Mn3CoGa4 (P4/mmm), +2% biaxial strain in the (110) plane, other dimensions held by GGA-PBEsol => density of states within about 0.2 eV of the Fermi level 0.457 states/eV per atom, spin polarisation near the Fermi level -21.08 %, largest spin moment on one atom 2.453 μB, mean in-plane stress, positive in tension 6.316 GPa
C₅FeO₅ (C2/c), biaxially strained by +2% in the (001) plane by HSE06+D3 => calculated band gap 4.90 eV
Al₄ScTa₂ (I4/mmm) by PET-MAD-S 1.6 (machine-learned potential) => shear modulus (Hill average) 82.01 GPa, Young's modulus (Hill average) 199.3 GPa, elastic constant C11 205.8 GPa, elastic constant C12 80.56 GPa, elastic constant C13 56.52 GPa, elastic constant C33 252.8 GPa
AlTa₅ (C2/m) by HISS => density of states within about 0.2 eV of the Fermi level 0.482 states/eV per atom
BaCd₂N₄SrZn₂ (Amm2) by GGA-PBEsol => energy of formation 0.01 eV per atom
NpCl3 (P63/m), +0.5% uniaxial strain along [0001] by GGA-PBEsol => largest spin moment on one atom 3.930 μB, energy relative to the unstrained cell 0.076 meV/atom, uniaxial stress, positive in tension 0.210 GPa
L12 Cu₃Pd (Pm-3m), uniaxial strain ε = -0.75% along [110] by HSE => calculated band gap 0.00 eV [lab value: unstrained Cu3Pd (Fm-3m): band gap = 0 eV (a metal, no gap)]
Co₂Cu₂Ni₃ (C2/m) by PBEsol+SOC => density of states within about 0.2 eV of the Fermi level 1.045 states/eV per atom, largest spin moment on one atom 1.624 μB, largest orbital moment on one atom, in size 0.073 μB
Ga2Al2P3Sb (R3m) by MS-B86bl => calculated band gap 0.30 eV
MgSe₂Te₄Zn₅ (P3m1), biaxially strained by +2.4% in the (0001) plane, cell otherwise fixed by HSE => mean electron mass 0.15 electron masses
Bi₃S₄ (R-3m), biaxially strained by -1.6% in the (0001) plane by r2SCAN+D3(BJ) => lattice constant a 4.121 Å, lattice constant c 37.01 Å, density 6.912 g/cm³, mean distance to the nearest neighbour 2.769 Å, shortest distance from Bi to its first shell of neighbours 2.710 Å, longest distance from Bi to its first shell of neighbours 2.849 Å
C26H26Br2N2S3 (P-1) by TM => calculated band gap 1.05 eV
Ag2FeCuAs2O8 (P-4) by r²SCAN => energy of formation -1.02 eV per atom
cubic HgTe (F-43m) by GGA-PBEsol => volume 34.5 Å³ per atom [lab value: volume = 34.01 Å³/atom (diffraction)]
InGa5P3As3 (Pmm2) by SevenNet-0 (machine-learned potential) => volume 23.1 Å³ per atom
FeGe₄La₂ (Amm2) by AM05+U => density of states within about 0.2 eV of the Fermi level 0.683 states/eV per atom, spin polarisation near the Fermi level -24.01 %, largest spin moment on one atom 1.343 μB
Cs₃RbSe₂ (Ibam) by SevenNet-0+D3(BJ) (machine-learned potential) => energy of formation -1.11 eV per atom
Cd₂PtSn (Cmc2₁) by GGA-PBEsol => energy of formation -0.28 eV per atom
AlBeIrTi (F-43m) by mBJ+SOC => calculated band gap 0.76 eV
Cu2TeBr6 (R-3) by r2SCAN+D3(BJ) => shear modulus (Hill average) 8.70 GPa, Young's modulus (Hill average) 22.52 GPa, elastic constant C11 41.18 GPa, elastic constant C12 16.97 GPa, elastic constant C13 8.14 GPa
Al₂Si₃Zr₅ (R-3m) by r2SCAN+D3(BJ)-ATM => volume 20.7 Å³ per atom
Ca₃O₇Ti₂ (I4/mmm) by r²SCAN => volume 12.0 Å³ per atom
Co₃Ga₂In₂ (R-3m) by SOGGA => calculated band gap 0.00 eV
Ba₂FeO₆Ru (Fm-3m) by r²SCAN => largest spin moment on one atom 4.019 μB